Formula & Symmetry & Case & Method & Remark & Result & lab value \\
\hline
CoNiCuGa & F-43m & - & RPBE & - & magnetic moment per atom 0.36 μB/atom & - \\
Zn3BiPAs2 & P-6m2 & - & GGA-PBEsol & - & V/N 26.3 Å3/atom & - \\
ScGaO3 & P63/mmc & +2% biaxial strain in the (0001) plane, other dimensions held & GGA-PBEsol & - & electron effective mass 0.36 mₑ & - \\
Ga3PSb2 & Imm2 & -2.4% biaxial strain in the (010) plane & r²SCAN & - & theoretical minimum direct band gap 0.564 eV & - \\
TaNb3N4 & Pm & -1% uniaxial strain along [010] & DFT-LDA & - & density of electronic states g(E) within roughly 0.2 eV on either side of the Fermi level 0.296 states/eV per atom & - \\
SnO2 & P3221 & - & GW (G0W0@PBE) & - & theoretical VBM–CBM gap 3.42 eV & SnO2 (rutile, P42/mnm): band gap = 3.7 eV \\
Heusler YbAu2In & - & - & GGA-PBEsol & - & V/N 19.9 Å3/atom & volume = 20.18 Å³/atom (diffraction) \\
Rb4SnO4 & P-1 & - & WC & doubtful & hole effective mass (harmonic mean over directions) 2.774 mₑ & - \\